1. MnNiPtAl in F-43m: r2SCAN+rVV10 atomic volume 13.3 Å3/atom
2. ScIr2Ga in Fm-3m, +2% biaxial strain in the (110) plane: r²SCAN atomic volume 15.4 Å3/atom
3. V2MoCr in F-43m, -1.5% biaxial strain in the (001) plane: r²SCAN atomic volume 13.0 Å3/atom
4. ZnSc2SnN4 in I-4: r²SCAN atomic volume 14.0 Å3/atom
5. Na3VO4 in P-43m: LAK atomic volume 14.6 Å3/atom
6. NaMgAs in P-6m2: LDA atomic volume 24.4 Å3/atom; vs observed: NaMgAs (P4/nmm): volume = 23.26 Å³/atom (diffraction)
7. Fe2Al3Ga in C2, -0.5% biaxial strain in the (001) plane: HSE atomic volume 12.3 Å3/atom
8. Bi2S3 in R-3c: r²SCAN atomic volume 27.8 Å3/atom; vs observed: Bi2S3 (Pnma): volume = 24.91 Å³/atom (diffraction)